DFT results

* ThCr2Si2-type BaRu2As2, Zn incorporated on the As sublattice, 10% Zn: DFT (PBEsol) DOS near E_F (about ±0.4 eV) 0.473 states/eV per atom
* Pb2TiNbO6 (Fm-3m), In incorporated on the Pb sublattice, 1 in 8: DFT (r2SCAN) (remark: doubtful) DOS near E_F (about ±0.4 eV) 0.207 states/eV per atom
* La2OSe2 (Cmcm): hybrid DFT (HSE06) median energy of optical excitations 5.961 eV
* Au5Cu4Ga2 (C2/m): r2SCAN+D4+SOC DOS near E_F (about ±0.4 eV) 0.277 states/eV per atom
* Sr2ScTiO6 (Fm-3m): hybrid DFT (HSE06) DOS near E_F (about ±0.4 eV) 0.392 states/eV per atom, G_H 89.39 GPa, isotropic Young's modulus in the Voigt–Reuss–Hill (VRH) scheme 226.1 GPa, elastic stiffness c11 308.5 GPa, elastic stiffness c12 85.66 GPa, elastic stiffness c44 77.12 GPa
* Mg7In2(11-20) (P-31m), 5.5 Å film: DFT (r2SCAN) mean distance to the closest neighbouring atom 2.903 Å, z_max − z_min of the slab's atomic positions 3.487 Å, minimum interatomic distance 2.874 Å
* LaAuSTe (R-3m), 2D sheet, 2 layers: HSE06+D3(BJ) ionization potential 5.2 eV
* Nb2SiC (P63/mmc): PBEsol+DMFT largest long-lived d-shell local moment in the paramagnetic state 0.055 Bohr magnetons, maximum instantaneous local moment of a d shell 1.687 Bohr magnetons, quasi-particle mass in units of the bare band mass 1.059
* RuN2 (Pnnm): PBEsol+DMFT largest long-lived d-shell local moment in the paramagnetic state 0.133 Bohr magnetons, maximum instantaneous local moment of a d shell 1.467 Bohr magnetons, quasi-particle mass in units of the bare band mass 1.196
* L12 VPd3, Mo incorporated on the Pd sublattice, 1 in 24: DFT (r2SCAN) (remark: doubtful) substitutional energy 1.3 eV
* Ti4InSnC2(11-20) (P-6m2), 7.8 Å film: DFT (r2SCAN) specific surface energy 2.2 J m-2
* fluorite NpO2: r2SCAN+SOC computed band gap 0.4 eV [experimental value: NpO2 (Fm-3m): band gap = 2.85 eV (film, 295 K, optical absorption)]